Calculated properties

DFT (r2SCAN) predicts that Hf4Ag3AuCu16 in P-43m (at 4.5 GPa) has an average volume per atom of 13.3 Å^3/atom. TM predicts that 9R perovskite barium metasilicate ((0001) biaxial strain, ε = +0.75%) has a computed bandgap energy of 3.59 eV. PET-OMat-S (machine-learned potential) gives cubic perovskite AgZnF3 an average volume per atom of 13.5 Å^3/atom. Measurements on AgZnF3 (Pm-3m) find a volume of 11.77 Å³/atom (diffraction). DFT (r2SCAN) predicts that Fe5Sn7 in I4mm has a cell length a of 8.509 Å, a cell parameter along the c axis of 6.545 Å, a theoretical density of 7.780 g/cc and an average nearest-neighbour interatomic distance of 2.628 Å. WC predicts that dititanium carbide in P-3m1 has a DOS within ~0.2 eV of E_F of 0.798 states/eV per atom and a mean Fermi speed of 2.386 10⁵ m/s. LAK gives InAl2B2Sb4P in Imm2 a computed bandgap energy of 0.90 eV. HSE06+BSE gives scheelite-type strontium molybdate(VI) (at 16 GPa) a lowest direct exciton binding energy of 1.373 eV, an energy of the first bright exciton of 4.141 eV and a n(589 nm) with excitonic effects of 2.069. Experiment gives SrMoO4 (I41/a) at ambient pressure a refractive index of 1.91 (at 589 nm). DFT (r2SCAN) predicts that Ti8Ru3Pd in P4/mmm has a formation energy of -0.54 eV atom⁻¹. LAK gives BaSc2FeO6 in R-3 a magnetic moment of 0.20 μB/atom. PET-OMat-S (machine-learned potential) gives MnFe4Pt4Ni in P4mm an incompressibility of 185 GPa. DFT-PBEsol gives Ca4P2ClI in R-3m a formation energy of -1.60 eV atom⁻¹. DFT-PBEsol predicts that CaLaMg4Cu4 in P-1 has a formation energy of -0.10 eV atom⁻¹. DFT (r2SCAN) gives 3R-calcium digermanide a DOS within ~0.2 eV of E_F of 0.155 states/eV per atom, a mean Fermi speed of 4.312 10⁵ m/s, an isotropic shear modulus μ (Hill approximation) of 45.23 GPa, a modulus of elasticity (Hill average) of 107.3 GPa, a single-crystal elastic constant C11 of 118.5 GPa and a single-crystal elastic constant C12 of 26.39 GPa. DFT (r2SCAN) predicts that HfFe4Ag in F-43m has an average volume per atom of 14.1 Å^3/atom. r2SCAN+D3(BJ) predicts that Hf4ZrS8Te2 in C2/m (at 1.5 GPa) has a DOS within ~0.4 eV of E_F of 0.153 states/eV per atom. hybrid DFT (HSE06) gives Sc4SnTe3 in Pm-3m a DOS within ~0.2 eV of E_F of 0.313 states/eV per atom. DFT (r2SCAN) gives Ta2Mo5 in R-3m an average volume per atom of 16.3 Å^3/atom. DFT-PBEsol predicts that AuGeSb in F-43m has an incompressibility of 90 GPa. DFT-PBEsol predicts that BaAl2Hf2O8 in P-3 has an incompressibility of 73 GPa. PBE+U gives Cu3Co5O8 in C2/m a formation energy of -1.09 eV atom⁻¹. DFT-PBEsol predicts that HfSi2O6 in C222 (at 20 GPa) has an orientationally averaged effective hole mass (harmonic average) of 1.108 m0. DFT-PBEsol predicts that Rb3MnCl5 in I4/mcm has a lowest Γ-point phonon frequency excluding acoustic modes (imaginary reported as negative) of 30.23 cm⁻¹. hybrid DFT (HSE06) predicts that RbCN in Pmmn (remark: doubtful) has a m_e* of 1.15 m0. hybrid DFT (HSE06) predicts that Ba3SrGe2O8 in Amm2 has a computed bandgap energy of 4.29 eV.